crystal  space group  system  theory  remark  result  measured
ordered W0.5Mo0.5Se0.25Te1.75  Pm, No. 6  Sb at the Te position (SbTe) (site 5 of 7), 1 out of 14  r2SCAN+D3(BJ)  -  substitution energy E_sub 0.90 eV  -
CaCo2As2  I4/mmm  (101) surface, 11.0 Å film  PBEsol  -  avg. NN distance r_NN 2.382 Å; extent of the slab's atomic coordinates along the surface normal 10.17 Å; shortest nearest-neighbor distance 2.191 Å  -
GaAl3Sb2As2  Amm2  -  PBEsol  -  V/N 25.9 A^3/atom  -
Cd3HgTe4  P-43m  -  PBEsol+D3  doubtful: it includes the strain energy of another functional's geometry  energy of mixing ΔE_mix (reference states: CdTe and HgTe, both in space group F-43m) 3.719 meV/atom  -
ZrSnS4  P2/m, No. 10  two-dimensional (2D) nanosheet, 4L  PW91  -  work function φ 6.50 eV  -
lithium chloride  Immm, No. 71  neutral native Li interstitial (Li(i)), +1.6% biaxial strain in the (110) plane, 32-atom supercell  TPSS  -  net spin magnetization integrated over the cell 1 Bohr magnetons; largest atomic spin magnetic moment 0.039 Bohr magnetons  -
tungsten(IV) sulfide  -  two-dimensional (2D) nanosheet  HSE06  -  VBM depth below vacuum 6.13 eV  -
caesium triiodide  Pnma, No. 62  -  PBE  -  cell parameter a 11.27 Å; unit-cell parameter b 7.241 Å; lattice constant c 10.49 Å; ρ 3.983 g/cm3; avg. NN distance r_NN 3.199 Å; shortest nearest-neighbor distance 2.911 Å  a = 11.09, b = 6.86, c = 9.98 Å (diffraction, on the paper's own axes), density 4.47 g/cm³ (orthorhombic, 298 K)